At the DFT (PBEsol) level, HgZnCdMgTe4 in Aem2 shows a heat of formation of -0.38 eV/atom.
At the DFT (PBE) level, the (10-10) InAl2N3 surface in P-3m1 (d_slab = 10.5 Å) shows an E_surf of 2.67 J/m².
According to r2SCAN+D3(BJ), the (110) B1 sodium hydride surface (d_slab = 10.2 Å) has a computed E_g of 3.46 eV.
According to MACE-MPA-0 (machine-learned potential), MoCrW2O12 in Pmm2 (remark: doubtful: the cell and its end members may not have kept one structure) has an E_mix (ref. WMoO6 and WCrO6, both Amm2) of 3.945 meV per atom.
According to MEAM (force field), the (100) surface of PtNi3 in C2/m (12.7 Å film) has an E_surf of 1.61 J/m².
According to r2SCAN meta-GGA, a Ge_Si^× center in GeSi2C2Sn in I-4m2 (30-atom host supercell) has a near-Fermi-level density of states (DOS, window half-width ≈ 0.4 eV) of 0.103 states/eV per atom.
At the revPBE level, the (110) CoFeO2 surface in P4/mmm (d_slab = 8.5 Å) (remark: not the ground state; doubtful: it includes the strain energy of another functional's geometry) shows an E_surf of 0.29 J/m².
According to DFT (PBE), a (100) surface slab of Ga2InP2As (thickness t ≈ 8 Å (ordered-cell indices), N substitution at the outermost As sites) has a CBM depth below vacuum of 4.22 eV.
At the AM05 level, a V_C^× center (site 1 of 4) in TaSi3C4 in P3m1 (32-atom host supercell) shows a near-Fermi-level density of states (DOS, window half-width ≈ 0.4 eV) of 0.206 states/eV per atom.
According to DFT (PBE), the (11-20) face of silver chromium disulfide (AgCrS2) in R3m (d_slab = 5.3 Å) has an average nearest-neighbor distance ⟨d_NN⟩ of 2.344 Å, a slab thickness d between the centres of the outermost atoms of 3.796 Å and a shortest interatomic distance of 2.295 Å.
According to rev-vdW-DF2, a Cu_i^× center in HfNbTe4 in P-6m2 (24-atom host supercell) has a near-Fermi-level density of states (DOS, window half-width ≈ 0.4 eV) of 0.570 states/eV per atom.
According to SevenNet-0 (machine-learned potential), Zr2SrBaO6 in Pmm2 has a heat of formation of -3.25 eV/atom.
Experiment gives bulk Cu (Fm-3m) a band gap of 0 eV (a metal, no gap). At the r2SCAN+D3(BJ) level, the (001) face of copper (Cu) (d_slab = 3.6 Å) shows a computed E_g of 0.00 eV.
As measured, SiO2 (P3221) has a band gap of 8.9 eV (α-quartz). According to GW (G₀W₀@PBE), alpha-quartz SiO2 in P3221 has a computed E_g of 8.83 eV.
According to HSE06@PBE, the (10-10) surface of Ga5AlN6 in P31m (9.6 Å film) has a CBM depth below vacuum of 3.63 eV.
At the PET-OMat-S (machine-learned potential) level, a sheet of WVSe3S shows a heat of formation of -0.69 eV/atom.